B5N3As2 in Cm, monoclinic, +2% (001) biaxial strain by MACE-MPA-0 (machine-learned potential) -> E(ε) − E(0) 6.880 meV atom⁻¹, mean in-plane stress σ_∥ (positive = tensile) 6.158 GPa
TiFe2In in P4/mmm, tetragonal by DFT (r2SCAN) (remark: doubtful) -> magnetization M 0.97 μB per atom
Mg3Cd2S2Te3 in Cm, monoclinic by DFT (r2SCAN) -> theoretical density 4.173 g/cm³, mean nearest-neighbour distance 2.607 Å, a 22.97 Å, lattice parameter b 4.386 Å, unit cell dimension c 6.097 Å, angle β between the conventional lattice vectors a and c 105.2 deg
MgAlInHfO6 in R3 by r2SCAN+rVV10 -> V/N 10.9 Å³ per atom
VWFe in P4/nmm by MACE-MPA-0 (machine-learned potential) -> elastic stiffness coefficient c44 99.72 GPa, VRH Poisson's ratio 0.323, longitudinal wave velocity of the polycrystalline aggregate 5.707 km s⁻¹, polycrystalline transverse sound velocity 2.921 km s⁻¹, elastic Debye temperature θ_D 406.2 K
MnNi4Ge6 in I-42m by DFT (r2SCAN) -> bulk modulus B 119 GPa
MnAu2In in Pmmm, orthorhombic by DFT (r2SCAN) -> V/N 18.2 Å³ per atom
W3ZrS6Te2 in Imm2, orthorhombic by r2SCAN+D3(BJ) -> longest center-to-vertex distance in the Te coordination polyhedron 2.730 Å
Zr2WTi2C5 in R-3m, rhombohedral, 8 GPa by HSE12s -> V/N 10.8 Å³ per atom
C3H2F6O4S2 in P2_1, monoclinic, 4 GPa by rVV10 (remark: doubtful) -> hole effective mass m_h* harmonically averaged over directions 6.702 m_e
argentous oxide (Ag2O) in Pnma, orthorhombic by optB88-vdW -> electronic density of states near the Fermi level (within about 0.4 eV) 0.243 states/eV per atom
Cs2PbCl2At2 in I4/mmm, tetragonal by DFT (PBEsol) -> lowest ω_opt(Γ) (< 0 if imaginary) 19.27 1/cm, average electronic part of the relative permittivity 4.194, direction-averaged n(0) 2.048
TiRh6Ga in P4/mmm, tetragonal by WC -> electronic density of states near the Fermi level (within about 0.2 eV) 0.855 states/eV per atom
Nb2Co2SiGe in P-4m2, tetragonal, +1.2% uniaxial deformation along [001] by DFT (r2SCAN) -> V/N 15.0 Å³ per atom
tantalum(IV) sulfide (TaS2) in P2_1/c, monoclinic by MS0 -> V/N 20.3 Å³ per atom; vs experimental value: TaS2 (Fmm2): volume = 35.06 Å³/atom (diffraction)
Mn2Fe3Ni3 in R-3m, rhombohedral by PET-OMat-S (machine-learned potential) -> elastic stiffness coefficient c44 99.37 GPa, VRH Poisson's ratio 0.144, longitudinal wave velocity of the polycrystalline aggregate 5.404 km s⁻¹, polycrystalline transverse sound velocity 3.486 km s⁻¹, elastic Debye temperature θ_D 518.9 K